- zinc blende mercuric selenide, external pressure of 6 GPa: PBE0 (remark: doubtful: the k-mesh, or the interpolation on it, may be too coarse) computed energy band gap 0.55 eV; vs expt.: HgSe (F-43m) at ambient pressure: band gap 0.0 eV (zero-gap material)
- rhombohedral GaInN₂ in R3m: r2SCAN meta-GGA computed energy band gap 0.56 eV; vs expt.: In0.5Ga0.5N (alloy, wurtzite, P63mc): band gap 1.75 eV (film, 295 K, optical absorption)
- tetragonal barium trisulfide in P-42₁m: HSE06@PBE computed energy band gap 2.40 eV; vs expt.: BaS3 (P-421m): band gap 2.51 eV (nanostructure, diffuse reflectance)
- zinc blende carborundum: HSEsol computed energy band gap 2.19 eV; vs expt.: band gap 2.3 eV (β, sphalerite, 298 K)
- wurtzite cuprous chloride in P6₃mc: GFN1-xTB (tight binding) computed energy band gap 1.79 eV; vs expt.: CuCl (F-43m): band gap 3.35 eV
- zinc-blende BP in F-43m, +1% uniaxial strain along [111]: GW (G0W0@PBE) computed energy band gap 1.90 eV; vs expt.: unstrained BP (adamantine, F-43m): band gap 2.0 eV (300 K)
- 9R metallic lithium, [11-20], [0001] shear strain component = +2.25%: DFT (PBEsol) computed energy band gap 0.00 eV; vs expt.: unstrained Li (R-3m): band gap 0 eV (a metal, no gap)
- gallium(III) antimonide-I: LDA (VWN) computed energy band gap 0.00 eV; vs expt.: band gap 0.67 eV (zincblende, 300 K)